Simulation summary

compound, space group, system, method, remark, result, measured
PbGeSi4N8, Pm, -, GFN1-xTB (tight binding), without LO-TO splitting, top zone-centre optical mode 987 cm-1, -
Al6TeO12, "R-3, No. 148", -, PBEsol, doubtful, average nearest-neighbor distance at the 6-coordinate Te site 1.920 Å, -
Li2O, Fm-3m, +1.2% biaxial strain in the (001) plane, GW (G₀W₀@PBE), -, calculated bandgap energy 7.18 eV, unstrained Li2O (Fm-3m): band gap 8.0 eV (single crystal)
aluminium (Al), "R-3m, No. 166", -, r2SCAN, -, crystallographic density D_x 1.919 g/cm3; average nearest-neighbor distance ⟨d_NN⟩ 2.609 Å; cell parameter a 7.092 Å; c-axis length 19.29 Å; first-shell ⟨d⟩ at the Al site 2.687 Å, "Al (fcc, Fm-3m): density 2.71 g/cm³ (293 K)"
rocksalt mercury(II) telluride, "Fm-3m, No. 225", -, MACE-MPA-0 (machine-learned potential), -, V/N 29.5 Å³/atom, HgTe (F-43m): volume 33.50 Å³/atom (diffraction)
Li2Rb2TeSe3, "P3m1, No. 156", at p = 0.5 GPa, HSE06@PBE, -, calculated bandgap energy 1.41 eV, -
Mg2BaSb2, "P-3m1, No. 164", -, MACE-MPA-0 (machine-learned potential), -, V/N 32.7 Å³/atom, volume 31.92 Å³/atom (diffraction)
AlInMgO4, "R3m, No. 160", -, PBE, -, conduction-band effective mass 0.30 mₑ, -
anatase-type zirconium oxide, -, -, LDA, -, lowest optical phonon frequency at Γ (imaginary shown as negative) 117.8 cm-1, -
Ni3PtSi4, "Pmc21, No. 26", biaxially strained by -3% in the (001) plane, PBE, doubtful, ΔE vs. the undeformed cell 21.19 meV atom⁻¹, -
L12 Co3Ta, "Pm-3m, No. 221", biaxially strained by -1.5% in the (110) plane, PBEsol, -, crystallographic density D_x 13.03 g/cm3; average nearest-neighbor distance ⟨d_NN⟩ 2.505 Å; minimum first-shell distance around Ta 2.505 Å; largest Ta–ligand distance in the first coordination shell 2.569 Å; out-of-plane strain ε_⊥ for the (110) orientation 1.020 %, "unstrained Co3Ta (α, Cu3Au type, Pm-3m): density 12.25 g/cm³ (X-ray density, metastable phase, X-ray diffraction)"
ZnCdO2, "P-4m2, No. 115", -, LDA, -, V/N 13.4 Å³/atom, -